First-principles data

crystal  space group  system  theory  remark  result  measured
orthorhombic ordered Sc₀.₅In₀.₂₅Al₀.₂₅N  Pmmm, No. 47  ε_biax = +1.5% in the (001) plane  PBEsol  -  conduction-band effective mass 0.27 m_e  -
zinc-blende MgSe  F-43m  -  LDA  -  Hill-averaged Poisson ratio 0.362; polycrystalline longitudinal sound velocity 4.606 km s⁻¹; transverse elastic wave velocity in the polycrystal 2.144 km s⁻¹; elastic-constant Debye temperature TD 244.8 K  -
perovskite SrTaNO2  I4/mcm  +3% biaxial strain in the (100) plane  PET-OMat-S (machine-learned potential)  -  cell volume per atom 14 A^3/atom  -
rhombohedral NaNdS₂  R3̄m, No. 166  -  r2SCAN0+D4  -  calculated band gap 4.1 eV  -
Ti4VCN4  Immm  -1.5% biaxial strain in the (001) plane, other dimensions held  r2SCAN  -  mean nearest-neighbour distance 2.076 Å; shortest Ti–X distance (X in the first shell) 2.076 Å; distance from titanium to the furthest atom in its first coordination sphere 2.131 Å  -
monoclinic Co₂Pt₅RuSi₈  Cm, No. 8  -  r2SCAN  -  calculated band gap 0.0 eV  -
Co4N  Pm-3m  no spin  LDA  -  N(E) within ~0.4 eV of EF 2.203 states/eV per atom  -
tetragonal ordered SnTe₀.₅S₀.₅  P4/mmm, No. 123  at the lattice parameters of Pb₂TeS  WC  -  calculated band gap 0.0 eV  -
trigonal ordered CdS₀.₅Se₀.₅  P3m1, No. 156  under uniaxial strain of -1.5% in the [0001] direction  PBE  -  minimum optical phonon frequency ω_min at the Γ point (imaginary modes negative) 34.63 cm^-1  -
tetragonal InScAl₂O₆  I4̄2m, No. 121  -  RPBE  -  calculated band gap 1.6 eV  -
CoPdSi4  R-3m  -  PBEsol  -  ΔEf -0.4 eV atom⁻¹  -
rhombohedral MgZn₅O₆  R3, No. 146  -  rigid-ion Morse (force field)  -  bulk modulus B 145 GPa  -
orthorhombic VWC  Pmn2₁, No. 31  under uniaxial strain of -0.8% in the [100] direction  revPBE  -  N(E) within ~0.2 eV of EF 0.536 states/eV per atom  -
tetragonal NaScN₂I₂  P4/mbm, No. 127  -  optB86b-vdW  -  calculated band gap 0.0 eV  -
SrZrZn4Sb4  P2/m  -  PBEsol+SOC  -  N(E) within ~0.2 eV of EF 0.460 states/eV per atom  -
LuScTa2O8  Cm  -  PBE  -  calculated band gap 3.6 eV  -
V6AuSi  Pm-3  -  MACE-MPA-0 (machine-learned potential)  -  ΔEf -0.2 eV atom⁻¹  -
high-temperature clinoenstatite (MgSiO₃)  C2/c, No. 15  under uniaxial strain of +1% in the [010] direction  PET-OMAD-S (machine-learned potential)  -  strain energy 0.398 meV atom⁻¹; stress along the uniaxial loading direction (positive for tension) 1.175 GPa  -
trigonal TaCSi  P3₂12, No. 153  -  PBE  -  N(E) within ~0.2 eV of EF 0.335 states/eV per atom  -
GaAlAsSb  R3m  +2% biaxial strain in the (10-10) plane, other dimensions held  PBE  without LO-TO splitting  ω_max(Γ) 302 cm^-1  -
monoclinic NaCr₂F₇  C2/c, No. 15  -  r2SCAN  -  net magnetization 0.0 μB/atom  -
rhombohedral Al₇PAs₆  R3, No. 146  -  PBEsol  -  elastic constant C13 39.25 GPa; elastic constant C33 144.3 GPa; elastic constant C44 35.70 GPa; Hill-averaged Poisson ratio 0.270; theoretical Vickers hardness (Hv, empirical model) 6.097 GPa; polycrystalline longitudinal sound velocity 6.022 km s⁻¹  -
rock-salt MgTe  -  P3221 before optimization  PBE+D3  -  ΔEf -0.9 eV atom⁻¹  MgTe (wurtzite (B4), P63mc): formation enthalpy = -208 kJ/mol (298 K)
tetragonal Al₂Cu  I4/mcm, No. 140  under an applied pressure of 9 GPa  rev-vdW-DF2  -  N(E) within ~0.2 eV of EF 0.318 states/eV per atom  -
zinc-blende ZrC  F4̄3m, No. 216  -  PBEsol  -  calculated band gap 0.4 eV  -
orthorhombic ordered Hg₀.₂₅Zn₀.₇₅Se₀.₅Te₀.₅  Pmm2, No. 25  under uniaxial strain of +1.5% in the [100] direction  PBEsol  without LO-TO splitting  ω_max(Γ) 207 cm^-1  -
cubic ordered Mg₀.₇₅Cd₀.₂₅O  Pm3̄m, No. 221  -  GW (G0W0 from PBE)  -  calculated band gap 2.7 eV  -
vacancy-ordered double perovskite Rb₂WCl₆  Fm3̄m, No. 225  ε_biax = -3% in the (111) plane  PBEsol  -  unit-cell edge length a 9.684 Å; ρ_calc 4.157 g/cm³; mean nearest-neighbour distance 2.580 Å; shortest Cl–X distance (X in the first shell) 2.355 Å; distance from chlorine to the furthest atom in its first coordination sphere 2.355 Å; perpendicular strain ε⊥ along the (111) normal 1.893 %  unstrained Rb2WCl6 (Fm-3m): a = 10.02 Å (synchrotron powder X-ray diffraction)
C49 TiGe₂  -  -  PBE  -  ΔEf -0.4 eV atom⁻¹  -
monoclinic Hf₃Zr₂C₂N₃  Cm, No. 8  -  LAK  -  N(E) within ~0.2 eV of EF 0.218 states/eV per atom  -
C1b AuMnSb  -  -  PBE  not the ground state  N(E) within ~0.2 eV of EF 0.479 states/eV per atom; average electron speed at the Fermi level 4.461 10⁵ m/s; spin polarization P close to the Fermi level -35.37 %; highest spin magnetic moment among all atomic sites 4.161 μ_B  ordered moment = 4.2 μB (for Mn)
hexagonal ordered Cd₀.₅Mg₀.₅S  P6̄m2, No. 187  -  rev-vdW-DF2  -  cell volume per atom 27 A^3/atom  -